DFT results

Calculations on tetragonal CuBe2GaSe4 [I-42m] with r²SCAN+rVV10 yield a volume of 19.2 Å³/atom.

Calculations on tetragonal Ba(AsF6)2 [P-4m2] with HSE06+D3 yield a volume of 16.5 Å³/atom.

With r²SCAN+rVV10, we obtain for monoclinic Co2ReTe4 [C2/m] a volume of 23.0 Å³/atom.

Measurements on MgAl2O4 (Fd-3m) find a volume of 9.87 Å³/atom (diffraction). With r2SCAN, we obtain for CaTi2O4-type MgAl2O4 a volume of 8.5 Å³/atom.

Measurements on BAsO4 (I-4) find a volume of 11.26 Å³/atom (diffraction). With r²SCAN+rVV10, we obtain for cristobalite-type BAsO4 [I-4] a volume of 11.2 Å³/atom.

Calculations on Li5RhZn2 [R-3m] with r2SCAN yield a volume of 15.1 Å³/atom.

With r²SCAN+rVV10, we obtain for orthorhombic K2Cu5Te5 [Cmcm] a volume of 25.1 Å³/atom.

With HSE06, we obtain for monoclinic GaV3O9 [P21/m] a volume of 10.2 Å³/atom.

With r2SCAN, we obtain for Ag3Hg2In3Te8 [P-4] a volume of 34.4 Å³/atom.

With r2SCAN, we obtain for trigonal KGeIO6 [P312] a volume of 14.7 Å³/atom.

With r2SCAN, we obtain for tetragonal Mg14AgIn [P4/mmm] a volume of 21.9 Å³/atom.

With r²SCAN+U+rVV10, we obtain for Mg8Mn3O11 [R-3m] a volume of 9.7 Å³/atom.

Calculations on orthorhombic LaMg2Pd [Cmcm] with r2SCAN yield a volume of 23.7 Å³/atom.

In experiments on SrPbO3 (Pnma), the volume is 14.54 Å³/atom (diffraction). With PBEsol, we obtain for orthorhombic perovskite SrPbO3 a volume of 14.7 Å³/atom.

Calculations on rhombohedral Ti2Mn3Ge [R-3m] with r2SCAN yield a volume of 14.2 Å³/atom.

Experimentally, Y2Rh3Sn5 (Cmc21) has a volume of 20.57 Å³/atom (diffraction). Calculations on Y2Rh3Sn5 [Cmc21] with r2SCAN yield a volume of 21.0 Å³/atom.

Calculations on rhombohedral Li2Pd3Sn2 [R3m] with r²SCAN+rVV10 yield a volume of 16.9 Å³/atom.

Calculations on triclinic Lu4Zr3O12 [P-1] with r2SCAN yield a volume of 12.7 Å³/atom.

When Ni2SbTe2 (P63/mmc) is measured, the volume is 20.75 Å³/atom (diffraction). Calculations on hexagonal Ni2SbTe2 [P63/mmc] with r²SCAN+rVV10 yield a volume of 20.9 Å³/atom.

In experiments on CaSi2 (P-3m1), the volume is 22.25 Å³/atom (diffraction). Calculations on 6R-CaSi2 with r²SCAN+rVV10 yield a volume of 21.7 Å³/atom.

Calculations on Ti35Re [P-6m2] with r2SCAN yield a volume of 17.2 Å³/atom.

With r2SCAN, we obtain for rhombohedral ScInTe2 [R-3m] a volume of 30.8 Å³/atom.

With r²SCAN+rVV10, we obtain for triclinic Al2TeS5 [P1] a volume of 25.4 Å³/atom.

Calculations on orthorhombic K2CuCl5 [Pnma] with r²SCAN+rVV10 yield a volume of 24.3 Å³/atom.